DFT results

the Sc-V-Rh compound Sc2V3Rh (R-3m, #166) was studied in SevenNet-0 (machine-learned potential), where its mean atomic volume equals 17.0 Å³/atom. Within DFT (LDA), the magnesium telluride MgTe (F-43m, #216) (-1.5% axial strain in the [111] direction) is found to have a mean atomic volume of 32.3 Å³/atom. In the lab, unstrained MgTe (P63mc) shows a volume of 33.00 Å³/atom (diffraction). Within hybrid DFT (HSE06), La2PtAuGa4Al8 (I4/mmm) is found to have a mean atomic volume of 19.2 Å³/atom. AsB4In3N6 (R3m, #160) was studied in DFT (r2SCAN), where its mean atomic volume equals 11.1 Å³/atom. the Y-Sc-Ni compound YSc4Ni5 (P4/mmm, #123) was studied in DFT (r2SCAN), where its mean atomic volume equals 16.3 Å³/atom. Within DFT (PBEsol), the cobalt telluride Co5Te8 (C2/m, #12) is found to have a mean atomic volume of 20.3 Å³/atom. Within PET-OMat-S (machine-learned potential), As3In8Sb5 (C222, #21) (-2.4% axial strain in the [100] direction) is found to have a mean atomic volume of 25.9 Å³/atom. Within DFT (r2SCAN), MgSnH6 (P312) is found to have a mean atomic volume of 10.4 Å³/atom.